When Mo3 Sn1 Te8 (space group Pmm2) is calculated with DFT (LDA) (remark: doubtful: it includes the strain energy of another functional's geometry), the formation energy is -0.10 eV/atom.

We ran DFT-r2SCAN on ordered Mg0.5Zn0.5O (space group R-3m) and found that its formation energy is -2.25 eV/atom.

When Cd1 F3 H1 Mg1 (space group Cmcm) is calculated with SevenNet-0 (machine-learned potential), the formation energy is -2.01 eV/atom.

We ran vdW-DF2 on HfZr2TiN4 (space group Imm2) (remark: doubtful: it includes the strain energy of another functional's geometry) and found that its formation energy is -1.80 eV/atom.

In the lab, Fe3Si (Fm-3m) shows a formation enthalpy of -81 kJ/mol. We ran DFT-PBE on D03 triiron silicide and found that its formation energy is -0.32 eV/atom.

When C1 Fe1 Mn2 Zn1 (space group P4/mmm) is calculated with MACE-MPA-0 (machine-learned potential), the formation energy is -0.04 eV/atom.

We ran DFT (LDA) on KLaSTe (space group R3m) and found that its formation energy is -1.72 eV/atom.

We ran DFT-PBE on Al3 Ga1 N6 Sc2 (space group C2/m) and found that its formation energy is -1.11 eV/atom.

When Fe1 Nb1 O6 Sn2 (space group P4/mmm) is calculated with DFT-PBEsol, the formation energy is -1.71 eV/atom.

When Cr1 N2 Ti1 (space group R-3m) is calculated with DFT-PBEsol, the formation energy is -1.24 eV/atom.

We ran DFT (LDA) on Ge2 Nb1 Ti1 (space group Cmmm) and found that its formation energy is -0.42 eV/atom.

When Hf2Nb2VN5 (space group I4/mmm) is calculated with PET-OMat-S (machine-learned potential), the formation energy is -1.28 eV/atom.